DFT results

GGA-PBE gives ScTaC2 (R-3m) (remark: without LO-TO splitting) a top optical phonon of 705 cm⁻¹. rev-vdW-DF2 predicts that Ge4SSe3 (No. 6) has a computed smallest direct gap of 0.763 eV. GGA-PBE predicts that GeSiO4 (Pnc2) has an energy of formation of -2.0 eV per atom. GGA-PBEsol predicts that a 2D slab of Ca2Cl6Zn has an electron affinity of 3.7 eV. GGA-PBEsol gives KLaSiS4 (P21/m) (+2.4% biaxial strain in the (001) plane, other dimensions held) (remark: doubtful) a hole mass (harmonic mean over directions) of 0.730 m_e. When N4Si3 (P63/m) at ambient pressure is measured, the volume is 10.39 Å³/atom (150 K, diffraction). PET-OMat-S (machine-learned potential) predicts that beta-N4Si3 (under an applied pressure of 9 GPa) has a volume of 10 Å³ per atom. r²SCAN predicts that CHfSeZr (No. 160) ((0001) biaxial strain, ε = +2.4%) (remark: doubtful) has a mean Fermi velocity of 5.167 10⁵ m/s. GGA-PBEsol gives Fe3MnNi4 (No. 10) ((001) biaxial strain, ε = -0.75%) a net moment of 1.4 μB per atom. GGA-PBE gives AsClTa (No. 186) (remark: doubtful: it includes the strain energy of another functional's geometry) an energy relative to the P-6m2 order with 33% unlike pairs of -61.55 meV/atom. MACE-MPA-0 (machine-learned potential) predicts that P3Sn4 (No. 166) (under uniaxial strain of -0.75% in the [11-20] direction) has an energy relative to the unstrained cell of 0.252 meV/atom and a uniaxial stress, positive in tension of -0.458 GPa. GGA-PBEsol predicts that CdF2H2Zn (No. 65) (under an applied pressure of 5 GPa) has a lattice constant a of 5.823 Å, a lattice constant b of 7.265 Å, a lattice constant c of 3.067 Å, a density of 5.576 g/cm³, a mean distance to the nearest neighbour of 1.863 Å and a shortest distance from F to its first shell of neighbours of 1.929 Å. GGA-PBEsol predicts that Ba2NbO6Ru (No. 123) ((110) biaxial strain, ε = +3%) has a lattice constant a of 4.070 Å, a lattice constant c of 8.251 Å, a density of 6.870 g/cm³, a mean distance to the nearest neighbour of 2.176 Å, a shortest distance from O to its first shell of neighbours of 2.000 Å and a longest distance from O to its first shell of neighbours of 2.125 Å. PBEsol+D3 gives GaInSb2 (No. 156) (remark: without LO-TO splitting) a top optical phonon of 213 cm⁻¹. PBE+U predicts that Cu2FeO3Rb (No. 62) has a net moment of 0.5 μB per atom. DFT-LDA predicts that LaSc (No. 123) ((001) biaxial strain, ε = +2%) has a density of states within about 0.2 eV of the Fermi level of 1.059 states/eV per atom and a mean Fermi velocity of 4.137 10⁵ m/s. GGA-PBEsol gives Mo2S6W (No. 156) (under uniaxial strain of +1% in the [11-20] direction) a computed band gap of 0.7 eV.